DFT (PBEsol) gives ordered Ga0.5Al0.5N (space group I-42d, #122) an average volume per atom of 10.9 A^3/atom. optB88-vdW predicts that rock-salt TiB has an average volume per atom of 11.7 A^3/atom. As measured, TiB (Pnma) has a volume of 10.67 Å³/atom (diffraction).